tetragonal LaO8Si2Ta (I-4m2), at 2.5 GPa by PBEsol (remark: without LO-TO splitting) → top optical phonon 1044 cm⁻¹
Al4PAs3 (Amm2) by PBE (remark: without LO-TO splitting) → top optical phonon 390 cm⁻¹
tetragonal AlAs2Ti (P-4m2) by SevenNet-l3i5 (machine-learned potential) (remark: without LO-TO splitting) → top optical phonon 279 cm⁻¹
GeSi2 (C2/m), +3.6% uniaxial strain along [100], other dimensions held by Tersoff (force field) (remark: without LO-TO splitting) → top optical phonon 496 cm⁻¹
cubic AuBr6Cs2In (Fm-3m) by PBE (remark: without LO-TO splitting) → top optical phonon 141 cm⁻¹
zinc-blende InSb (F-43m) by PET-OMat-S (machine-learned potential) (remark: without LO-TO splitting) → top optical phonon 161 cm⁻¹ [experiment: highest zone-centre phonon = 179.6 cm⁻¹ (zincblende, 300 K, polarized micro-Raman)]
rock-salt BrNa (Fm-3m) by PBEsol (remark: without LO-TO splitting) → top optical phonon 137 cm⁻¹ [experiment: BrNa (Fm-3m): highest zone-centre phonon = 135 cm⁻¹ (film, far-infrared transmission)]
rhombohedral Al2AsP (R3m), +3% [0001] uniaxial strain by PBE (remark: without LO-TO splitting) → top optical phonon 396 cm⁻¹
beta-H2NiO2, (0001) biaxial strain, ε = -0.75% by r2SCAN+rVV10 (remark: without LO-TO splitting) → top optical phonon 3755 cm⁻¹ [experiment: unstrained H2NiO2 (beta, brucite type, P-3m1): highest zone-centre phonon = 3636 cm⁻¹ (powder, 300 K, FTIR transmission)]
hexagonal Ga2SeTe (P63mc), (0001) biaxial strain, ε = +1.5% by PET-MAD-S 1.6+D3(BJ) (machine-learned potential) (remark: without LO-TO splitting) → top optical phonon 292 cm⁻¹
hcp Cu (P63/mmc), +2% biaxial strain in (0001), no Poisson relaxation by GFN1-xTB (tight binding) (remark: without LO-TO splitting) → top optical phonon 136 cm⁻¹
B2 CoFe (Pm-3m), -3% [110] uniaxial strain by CHGNet 0.3.0 (machine-learned potential) (remark: without LO-TO splitting) → top optical phonon 193 cm⁻¹
tetragonal CGeSi14 (P-42m) by MACE-MPA-0 (machine-learned potential) (remark: without LO-TO splitting) → top optical phonon 452 cm⁻¹
Bi2TiAlO6 (P4/mmm) by SevenNet-l3i5 (machine-learned potential) (remark: without LO-TO splitting) → top optical phonon 718 cm⁻¹
LiOH (P4/nmm), -2.4% uniaxial strain along [110] by PBEsol+D3(BJ)-ATM (remark: without LO-TO splitting) → top optical phonon 3735 cm⁻¹ [experiment: unstrained LiOH (P4/nmm): highest zone-centre phonon = 3678 cm⁻¹ (powder, infrared absorption)]
MnFe (P4/mmm), -4.5% biaxial strain in the (100) plane, other dimensions held by LDA (remark: doubtful; without LO-TO splitting) → top optical phonon 261 cm⁻¹